First-principles data

Crystal  Symmetry  System  observed  Method  Remark  Result
monoclinic Mo5 Sc1  C2/m  under 12 GPa  -  WC  -  N(E) within ~0.2 eV of E<sub>F</sub> 0.656 states/eV per atom
monoclinic C3 Cr2 Ta2  C2/m  -  -  HISS  -  N(E) within ~0.2 eV of E<sub>F</sub> 0.124 states/eV per atom; Hill shear modulus 186.4 GPa; E<sub>Hill</sub> 459.0 GPa; isotropic Poisson ratio (VRH) 0.231; v<sub>L</sub> (polycrystal) 6.874 km s⁻¹; v<sub>t</sub> (polycrystal) 4.066 km s⁻¹
YScAl2N4  R3m  -  -  SevenNet-0 (machine-learned potential)  -  bulk modulus B 235 GPa
triclinic Al1 Ga1 Mg1 S1 Se2 Te1  P1  -  -  DFT-PBEsol  -  mean electronic dielectric constant ε<sub>∞</sub> 6.559; long-wavelength index of refraction (isotropic average) 2.561
tetragonal Fe2 Mo1 N1 Sc1  P4/mmm  -  -  SevenNet-l3i5 (machine-learned potential)  not the ground state  bulk modulus B 174 GPa
monoclinic Al2 As1 In1 P1 Sb1  C2  -  -  DFT-HSE06  -  largest normal-mode wavenumber at the simulation cell's Brillouin-zone center 391.2 cm^-1; formation energy referenced to the Imm2 phases of InAl<sub>2</sub>P<sub>2</sub>Sb and InAl<sub>2</sub>As<sub>2</sub>Sb 0.510 meV/atom
Be4GeSn  R-3m  -  -  SCAN  doubtful: it includes the strain energy of another functional's geometry  E<sub>f</sub> 0.4 eV per atom
cubic Ge1 N8 Si5  F-43m  uniaxial strain ε = -1.6% along [111]  -  PBEsol+D3  -  calculated direct band gap 3.144 eV
tetragonal B2 C2 Sr1  P4/mbm  -  -  DFT-PBEsol  -  Hill shear modulus 94.00 GPa; E<sub>Hill</sub> 228.5 GPa; single-crystal elastic constant C11 381.4 GPa; single-crystal elastic constant C12 198.2 GPa; single-crystal elastic constant C13 22.09 GPa; single-crystal elastic constant C33 156.3 GPa
orthorhombic barium titanium oxide  -  -  highest zone-centre phonon 532 cm⁻¹ (Raman scattering)  DFT-PBEsol  without LO-TO splitting  highest-frequency Γ mode without LO–TO splitting 518 cm^-1
orthorhombic Fe2 Mg1 O3  Immm  -  -  vdW-DF-cx  -  N(E) within ~0.4 eV of E<sub>F</sub> 0.477 states/eV per atom; spin polarization near the Fermi level -78.10 %; largest on-site spin moment 3.571 Bohr magnetons
tetragonal F2 Fe1 O2 Sr2  I4/mmm  -  -  DFT-r2SCAN  -  lattice parameter a 4.000 Å; c-axis lattice parameter 12.87 Å; mass density 4.855 g/cm^3; average nearest-neighbor distance 2.273 Å
tetragonal Ag2 Cd1 S4 Ti1  I-4  with the lattice vectors of MgAg<sub>2</sub>TiS<sub>4</sub>  -  DFT-HSE06  -  calculated VBM–CBM gap 2.1 eV
orthorhombic As1 In3 P1 Sb1  C222  -  -  PET-OMat-S (machine-learned potential)  without LO-TO splitting  highest-frequency Γ mode without LO–TO splitting 276 cm^-1
monoclinic Os1 S1 Sb1  P2<sub>1</sub>/c  with the lattice vectors of FeSbS  unstrained Os1 S1 Sb1 (P21/c): band gap 1.2 eV (powder, 300 K, handbook value)  DFT-HSE06  -  calculated VBM–CBM gap 2.1 eV
monoclinic Ag2 Au1 Ca3 Pt3 Sr3  C2  biaxially strained by -1.2% in the (100) plane  -  PET-OMat-S (machine-learned potential)  -  cell volume per atom 26 Å³ per atom
tetragonal Ga2 Hf2 La1  I4/mmm  -  -  SG4  -  cell volume per atom 22 Å³ per atom
cubic V1 Zn3  Pm-3m  -  -  DFT-PBEsol  -  electron-phonon interaction constant lambda 0.133; electron MFP at room temperature 13.48 nm
CuInAl2Ga2O8  Imm2  -  -  GW (G0W0 from r2SCAN)  doubtful: a single step from semilocal orbitals may not be sound here  calculated VBM–CBM gap 1.0 eV
trigonal Al2 Hf3 Nb1  P-3m1  -  -  DFT-r2SCAN  -  electrical resistivity at 300 K 98 μΩ-cm
RbPbSbBr6  P312  -  -  DFT (LDA)  doubtful: it relaxed to a cell whose proportions differ from the given one's by over 8%  cell volume per atom 36 Å³ per atom
tetragonal Cd1 Te2 Zn1  P-4m2  -  Cd0.5Zn0.5Te (alloy, F-43m): thermal conductivity 2.473 W/(m K) (295 K, photopyroelectric diffusivity and effusivity)  DFT-r2SCAN  doubtful: two programs disagree under PBEsol  lattice contribution to the c-axis thermal conductivity at room temperature 5.645 W m-1 K-1
Mg3ZnO4  P4/mmm  -  -  DFT-PBEsol  -  E<sub>f</sub> -2.4 eV per atom
orthorhombic Cd3 Hg2 S4 Te1  Imm2  under 2 GPa  -  DFT-PBEsol  -  cell volume per atom 26 Å³ per atom
tetragonal Cd3 Te5 Zn2  I-4m2  -  -  PET-OMAD-S (machine-learned potential)  -  cell volume per atom 32 Å³ per atom
monoclinic Pt2 Se4 Ta1 Te2  C2/m  -  -  rVV10  -  N(E) within ~0.2 eV of E<sub>F</sub> 0.732 states/eV per atom; Hill shear modulus 14.39 GPa; E<sub>Hill</sub> 38.39 GPa; isotropic Poisson ratio (VRH) 0.334
orthorhombic Mg1 O2 Zn1  Pmmn  -  -  DFT-r2SCAN  -  E<sub>f</sub> -2.3 eV per atom
monoclinic Cd1 Mg6 Zn3  Cm  -  -  DFT-r2SCAN  -  N(E) within ~0.4 eV of E<sub>F</sub> 0.298 states/eV per atom; largest normal-mode wavenumber at the simulation cell's Brillouin-zone center 299.8 cm^-1
trigonal N5 Ta2 V2 Zr1  P3m1  with the lattice vectors of Ta<sub>2</sub>NbV<sub>2</sub>N<sub>5</sub>  -  PBEsol+DMFT  -  calculated VBM–CBM gap 0.0 eV
monoclinic S1 Se1 Te2 Zr2  Cm  -  -  rVV10  doubtful: it relaxed to a cell whose proportions differ from the given one's by over 8%  calculated VBM–CBM gap 0.0 eV
Sn3SeS5  R3  -  -  DFT (LDA)  doubtful: it includes the strain energy of another functional's geometry  E<sub>f</sub> -0.5 eV per atom
orthorhombic Ir1 P1 Se1  Pmn2<sub>1</sub>  -  -  DFT-PBEsol  -  bulk modulus B 184 GPa